Computed values

compound; space group; case; experimental value; functional; result
HfZrSn; P-62m; (10-10) slab, 6.7 Å slab; -; HSE; calculated bandgap 0.00 eV
Ag2CdSiSe2Te2; Fmm2; point defect Bi_Te, substitution level 1/8; -; HSE; "calculated widest band gap in the vicinity of the Fermi level 0.461 eV; calculated highest occupied to lowest unoccupied eigenvalue gap 0.000 eV"
Ti2CrCo; P4/mmm; (110) slab, 4.2 Å slab; -; r²SCAN; D(E) averaged from about 0.2 eV below to about 0.2 eV above EF 1.081 states/eV per atom
RuIn3; -; (100) surface slab, thickness ~10 Å, Tl replacing the outermost In atoms; -; r²SCAN; "D(E) averaged from about 0.2 eV below to about 0.2 eV above EF 0.457 states/eV per atom; spin polarization near the Fermi level 17.45 %; highest spin moment of any atom 1.195 μB"
Sc6Si2Te3Se; P-1; neutral point defect V_Te (site 2 of 2), 36-atom supercell; -; GGA-PBEsol; D(E) averaged from about 0.4 eV below to about 0.4 eV above EF 0.437 states/eV per atom
Ge2Bi2STe4; R3m; neutral point defect V_Ge (next to 3 Te), 36-atom supercell; -; r²SCAN; highest spin moment of any atom 0.006 μB
Cu3GeO4; Pmn21; -; -; HSE; highest spin moment of any atom 0.597 μB
Cu2ZnZrSe4; I-42m; -; -; GGA-PBEsol; calculated bandgap 0.78 eV
Sc4Zr5; I4/mmm; point defect Hf_Zr (next to 4 Sc and 8 Zr), substitution level 1/15; -; vdW-DF3-opt1; D(E) averaged from about 0.4 eV below to about 0.4 eV above EF 1.370 states/eV per atom
Ag3PSe4; Pmn21; point defect Pd_P, substitution level 1/4; -; HSE; calculated highest occupied to lowest unoccupied eigenvalue gap 0.000 eV
MgGa2; P63/mmc; -; MgGa2 (phase not stated): formation enthalpy -27.72 kJ/mol (derived from measured fusion and liquid mixing enthalpies, fusion and mixing calorimetry); PET-OMAD-S (machine-learned potential); enthalpy of formation -0.14 eV atom⁻¹
SrOs2O6; P-31m; (10-11) slab, 3.4 Å slab; -; HISS+SOC; calculated bandgap 0.64 eV
V2NiCu; P4/mmm; neutral vanadium-on-nickel antisite, 36-atom supercell; -; GGA-PBEsol; D(E) averaged from about 0.4 eV below to about 0.4 eV above EF 1.083 states/eV per atom
M-YNbO4; -; point defect Br_O (4-fold site), substitution level 1/16; undoped YNbO4 (monoclinic fergusonite, C2/c): band gap 4.55 eV (powder, UV-vis diffuse reflectance); DD-RSH-CAM; "calculated widest band gap in the vicinity of the Fermi level 3.193 eV; calculated highest occupied to lowest unoccupied eigenvalue gap 2.444 eV; total spin magnetic moment of the cell 1 μB; highest spin moment of any atom 0.766 μB"
Ge2SeO3; P21; -; -; HSE; "ρ_calc 3.993 g cm⁻³; ⟨dNN⟩ 1.839 angstrom; a 5.155 angstrom; length of lattice vector b 7.443 angstrom; lattice parameter c 5.901 angstrom; conventional unit-cell parameter β 90.91 degrees"
Co2NiSi3; P-3m1; (11-20) slab, 7.8 Å slab; -; HSE; D(E) averaged from about 0.2 eV below to about 0.2 eV above EF 0.378 states/eV per atom